Computed values

| Compound | Symmetry | Case | Method | Remark | Result | lab value |
|---|---|---|---|---|---|---|
| MnAgP | No. 189 | - | DFT-r2SCAN | not the ground state; doubtful: it includes the strain energy of another functional's geometry | formation energy per atom -0.05 eV per atom | - |
| paraelectric LiNbO$_3$ | - | under uniaxial strain of +1% in the [1$\bar{1}$00] direction | DFT-PBEsol | doubtful | conduction-band effective mass 0.58 m_e | - |
| alpha-quartz SiO2 | P3221 | -2.4% uniaxial strain along [0001] | DFT-PBE | - | mean strain normal to the load axis 0.293 % | - |
| tetragonal GeO$_2$ | - | (001)-plane biaxial strain: +2.4%, cell clamped out of plane | RPBE | - | calculated smallest direct gap 0.880 eV | unstrained GeO2 (rutile, P42/mnm): band gap 4.68 eV |
| GaAlN2 | R3m | - | DFT (LDA) | - | mean atomic volume 10.9 Å^3/atom | - |
| SnGe | Pmna | - | rSCAN | - | mean atomic volume 28.8 Å^3/atom | - |
| TlGaTeSe | No. 38 | - | DFT-r2SCAN | - | conduction-band effective mass 0.52 m_e | - |
| omeiite (OsAs$_2$) | No. 58 | - | DFT-PBEsol | - | mean atomic volume 16.9 Å^3/atom | volume 16.66 Å³/atom (298 K, diffraction) |
| LiBO$_2$ | No. 14 | under uniaxial strain of -2.25% in the [001] direction | DFT-PBEsol | - | lattice constant a 5.886 Å; lattice parameter b 4.372 Å; unit-cell edge length c 6.261 Å; density 2.280 g cm⁻³; average nearest-neighbor distance ⟨d$_{NN}$⟩ 1.497 Å; min. O–1NN distance 1.332 Å | LiBO2 (monoclinic, infinite BO2 chains, P21/c): a = 5.853, b = 4.346 Å (single crystal, P2_1/c setting, single-crystal XRD, on the paper's own axes); unstrained LiBO2 (P21/c): density 2.18 g/cm³ |
| CsCl-type CsBr | Pm-3m | - | DFT-r2SCAN | - | calculated smallest direct gap 5.184 eV | band gap 7.3 eV |
| ScTaO$_4$ | No. 30 | under uniaxial strain of -0.8% in the [001] direction | DFT-PBEsol | - | lattice constant a 5.126 Å; lattice parameter b 4.792 Å; unit-cell edge length c 5.620 Å; density 6.974 g cm⁻³; average nearest-neighbor distance ⟨d$_{NN}$⟩ 1.949 Å; min. O–1NN distance 1.915 Å | - |
| AgSn | P63/mmc | - | PET-OMAD-S (machine-learned potential) | - | mean atomic volume 22.5 Å^3/atom | - |
| Mn$_2$STe | No. 187 | sheared by +2.4% between the [11$\bar{2}$0] and [0001] axes | PET-OMat-S (machine-learned potential) | - | E$_{strain}$ 0.940 meV per atom; σ$_{shear}$ 0.648 GPa | - |
| MgEu | No. 221 | under uniaxial strain of -3% in the [001] direction | PET-OMat-S (machine-learned potential) | - | mean atomic volume 31.8 Å^3/atom | - |
| W$_3$MoO$_{12}$ | No. 107 | -0.5% equibiaxial strain in (001) | PET-OMAD-S (machine-learned potential) | - | mean atomic volume 13.9 Å^3/atom | - |
| GaSb | - | - | RPBE+D3 | - | compression modulus 48 GPa | bulk modulus 57 GPa |